Formula  Space group  System  measured  Method  Remark  Result
In₃GaAsBi₃  R3m  -  -  r2SCAN+rVV10  -  atomic volume 34 Å³/atom
Ba₂SnPbO₆  C2/m  -  -  r²SCAN  doubtful  ⟨ε∞⟩ 5.631; isotropically averaged refractive index n(λ → ∞) 2.373
Mo₄SSe₅Te₂  Pm  -  -  r2SCAN+SOC  -  hole effective mass mh* harmonically averaged over directions 1.179 m_e
Pb4Se2TeS  Cm  -  -  DD-PBE0  -  calculated VBM–CBM gap 0.8 eV
TiSnPtS6  R3  -  -  r2SCAN+D3(BJ)  -  lowest q = 0 optical phonon frequency ν_opt (minus sign if imaginary) -32.35 cm^-1
In₄AlP₅  R3m  -  -  DFT-LDA  -  electron band mass 0.06 m_e
Zr4PdHg  P4/mmm  -  -  WC  -  density of states within about 0.2 eV of the Fermi energy 0.828 states/eV per atom
SrMg₂Sn₂  I4/mmm  -  -  rev-vdW-DF2  -  atomic volume 28 Å³/atom
quartz-type germanium dioxide  -  ε_biax = +3% in the (0001) plane, all other strains zero  -  DFT-LDA  -  lowest q = 0 optical phonon frequency ν_opt (minus sign if imaginary) 111.5 cm^-1
CdMg₂S₃  P3m1  -  -  r²SCAN  -  highest Γ-point phonon frequency of the simulation cell 377.7 cm^-1
YPt₄CuGa₂  P4/mmm  -  -  PET-OMAD-S (machine-learned potential)  -  lowest q = 0 optical phonon frequency ν_opt (minus sign if imaginary) 47.16 cm^-1
LiTiPtAl  F-43m  -  -  LMBJ  -  electron band mass 0.67 m_e
Ba3Ti2S7  I4/mmm  at 0.5 GPa  -  GGA-PBEsol  -  lowest q = 0 optical phonon frequency ν_opt (minus sign if imaginary) 30.62 cm^-1
ScAl₅N₆  P3m1  -  -  r²SCAN  -  electron band mass 1.01 m_e
Mg6ZnO7  I4/mmm  +2.4% biaxial strain in the (110) plane, other dimensions held  -  HSE  -  calculated minimum direct energy gap 5.080 eV
CdZn₃S₃Te  P3m1  -  -  GGA-PBEsol  -  lowest q = 0 optical phonon frequency ν_opt (minus sign if imaginary) 24.45 cm^-1
Mg₄STe₃  Cm  biaxial ε∥ = +1%, (001) plane  -  DFT-LDA  -  elastic strain energy 0.887 meV atom⁻¹; mean in-plane stress (negative in compression) 0.471 GPa
TaAs  I41md  at 12 GPa  -  DFT-LDA  -  atomic volume 16 Å³/atom
Hf₂ZrInC  P4/mmm  in the Hf₂TiInC lattice  -  r²SCAN  -  lowest q = 0 optical phonon frequency ν_opt (minus sign if imaginary) 132.5 cm^-1
YScAl₄  F-43m  -  -  GGA-PBEsol  without LO-TO splitting  top zone-centre optical mode 432 cm^-1
TiCu2Zn  Fm-3m  -  -  HSE  -  density of states within about 0.2 eV of the Fermi energy 0.308 states/eV per atom; average electron speed at the Fermi level 5.711 10⁵ m/s
TiRuAl₂  F-43m  pressure: 8 GPa  -  HSE  -  calculated VBM–CBM gap 1.0 eV
C₂HgN₂S₂  P2₁/c  -  -  PBEsol+U+SOC  -  calculated minimum direct energy gap 2.427 eV
MnGe  P213  at 5 GPa  MnGe (cubic B20 (FeSi type), P213) at ambient pressure: saturation moment per atom 1 μB (ceramic, high-field magnetisation)  r²SCAN  -  magnetic moment per atom 1.1 μB/atom
Cr₂FeAl  Pmmm  biaxial ε∥ = +1.2%, (001) plane  -  r²SCAN  -  density of states within about 0.2 eV of the Fermi energy 0.632 states/eV per atom; average electron speed at the Fermi level 2.475 10⁵ m/s; spin polarization around the Fermi energy -63.93 %; largest local magnetic moment (spin contribution) 2.673 μB; elastic strain energy 18.18 meV atom⁻¹; mean in-plane stress (negative in compression) -0.290 GPa
Ba₂PtCuSb₂  Amm2  -  -  vdW-DF-C09  -  density of states within about 0.4 eV of the Fermi energy 0.439 states/eV per atom
ruthenium tetroxide (RuO₄)  I-42m  pressure: 3 GPa  -  vdW-DF-C09  -  lowest q = 0 optical phonon frequency ν_opt (minus sign if imaginary) 144.7 cm^-1
Na₄Be₄AsP₃  Imm2  -  -  r²SCAN  -  atomic volume 17 Å³/atom
Mg₂Cd₂TeS₃  Cm  -  -  r2SCAN+D3(BJ)  doubtful: it includes the strain energy of another functional's geometry  formation energy per atom -1.1 eV/atom
CN  Pnnm  +2.4% biaxial strain in the (010) plane, other dimensions held  CN (Pbca): refractive index 1.462 (film, at 670 nm, 100 K, two-laser interferometry)  HSE06+BSE  -  refractive index at 589 nm including excitonic effects 2.293
Ti8MgCd3  C2/m  -  -  PET-MAD-S 1.6 (machine-learned potential)  -  transverse wave speed cT in a polycrystalline solid 2.662 km s⁻¹; θD from elastic constants 336.7 K
TaCu₅  P4/mmm  -  -  EAM (force field)  without LO-TO splitting  top zone-centre optical mode 261 cm^-1